r2SCAN meta-GGA predicts that MgAu4Al3 in R3, no. 146 has a mean atomic volume of 16.7 A^3/atom. SCAN predicts that Sr2LaTaO6 in P21, no. 4 has a mean atomic volume of 14.8 A^3/atom. r2SCAN meta-GGA gives GdCu3O3 in P2/c, no. 13 a mean atomic volume of 14.4 A^3/atom. r2SCAN meta-GGA predicts that SrCu2Sn2Bi4 in P21/m, no. 11 has a mean atomic volume of 28.0 A^3/atom. r2SCAN meta-GGA gives Co2Al9 in P21/c, no. 14 a mean atomic volume of 14.7 A^3/atom. HSE06 hybrid DFT gives Pb2TiReO6 in C2/m, no. 12 a mean atomic volume of 12.4 A^3/atom. r2SCAN meta-GGA gives Y2MgPdO5 in P21 a mean atomic volume of 13.3 A^3/atom. r2SCAN meta-GGA predicts that BaCdSbCl in P4/nmm, no. 129 has a mean atomic volume of 30.6 A^3/atom. r2SCAN+rVV10 predicts that Mg2Fe5Cu2CdAl6 in P4/mmm, no. 123 has a mean atomic volume of 13.6 A^3/atom. r2SCAN+rVV10 predicts that ZnSnSb2 in P-4m2 has a mean atomic volume of 31.1 A^3/atom. r2SCAN meta-GGA predicts that Ga2B in P-3m1, no. 164 has a mean atomic volume of 13.9 A^3/atom. r2SCAN+rVV10 gives Ga2O2(SeO3) in C2/m, no. 12 a mean atomic volume of 12.1 A^3/atom. r2SCAN+U gives titanium(II) oxide in Pm-3m, no. 221 (without spin polarization) a mean atomic volume of 11.2 A^3/atom. Experimentally, TiO (Fm-3m) has a volume of 9.11 Å³/atom (diffraction). r2SCAN meta-GGA gives La2Fe3Ga9 in Cmcm, no. 63 a mean atomic volume of 17.5 A^3/atom. r2SCANh gives Ca2RuH6 in Fm-3m, no. 225 a mean atomic volume of 10.3 A^3/atom. r2SCAN+U predicts that Y2VO5 in C2/c, no. 15 has a mean atomic volume of 14.0 A^3/atom. r2SCAN meta-GGA predicts that Fe6GaGe in P4/mmm, no. 123 has a mean atomic volume of 12.2 A^3/atom. r2SCAN+U predicts that Mn2WO6 in P321 has a mean atomic volume of 10.8 A^3/atom. r2SCAN+rVV10 predicts that yttrium monocarbide in Cmc21, no. 36 has a mean atomic volume of 16.8 A^3/atom. r2SCAN meta-GGA gives Cd3IrO6 in P21/c, no. 14 a mean atomic volume of 12.4 A^3/atom. r2SCAN meta-GGA predicts that LaRhB in Pmma, no. 51 has a mean atomic volume of 18.2 A^3/atom. r2SCAN meta-GGA predicts that HfWRu in I4/mmm, no. 139 has a mean atomic volume of 16.5 A^3/atom. r2SCAN meta-GGA predicts that TaOs in Pm-3m, no. 221 has a mean atomic volume of 15.9 A^3/atom. r2SCAN meta-GGA gives RbSrNbO4 in P212121, no. 19 a mean atomic volume of 17.3 A^3/atom.